Formula	Space group	Case	Method	Remark	Result	experiment
La₈Ge₅Bi	I-4	-	LDA	-	DOS within ~0.4 eV of E_F 0.624 states/eV per atom	-
Ag₂CuAlSe₄	I-4	neutral missing Ag atom (v(Ag)) (site 1 of 2), 32-atom cell, μ_i = μ_i(pure element)	PBEsol	-	E_f 1.1 eV	-
TaMoS₃Se	R3m	neutral Se-on-S antisite defect (Se(S)) (site 2 of 3), cell size N_atoms = 24	r2SCAN+D3(BJ)	doubtful: the cells may differ in a second way, such as a distortion that only some of them made, so their differences needn't come from the stated change	DOS within ~0.4 eV of E_F 0.325 states/eV per atom	-
In₂SnSe	I-42d	-	r2SCAN	-	formation energy from the elements -0.3 eV/atom	-
Cd₂SnO₄ (cadmium orthostannate)	Pbam	-	HSE06	-	average volume per atom 13 Å^3/atom	volume 12.51 Å³/atom (diffraction)
ordered HgSe₀.₁₂₅Te₀.₈₇₅	P-42m	-	N12	-	K_0 38 GPa	-
NbW₃S₆Se₂	Imm2	As atom occupying a Se lattice site (As(Se)), 1 in every 4 substituted	HSE06+D3(BJ)	-	DOS within ~0.4 eV of E_F 0.282 states/eV per atom	-
ordered In₀.₂₅Ga₀.₂₅Al₀.₅P	Pmm2	Ru atom occupying a Ga lattice site (Ru(Ga)), 1 in every 4 substituted	r2SCAN	-	substitutional energy 2.1 eV	-
LaLuAl2O6	Imm2	neutral La vacancy, 40-atom cell	PBEsol	-	net spin magnetisation per cell 2.998 μB; largest on-site spin moment 0.438 μB	-
TiPdCuIn	F-43m	(110) surface, 4.4 Å film	LDA	doubtful: it includes the strain energy of another functional's geometry	surface energy 1.8 J/m^2	-
LaNiGe	P6₃/mmc	-	HSE06	doubtful: it includes the strain energy of another functional's geometry	formation energy from the elements -0.8 eV/atom	-
LaGaAl₃	I4mm	-	PBEsol	-	DOS within ~0.2 eV of E_F 0.489 states/eV per atom; G_Hill 33.76 GPa; Young's modulus (Voigt–Reuss–Hill average) 88.33 GPa; C11 105.3 GPa; C12 62.92 GPa; C13 58.30 GPa	-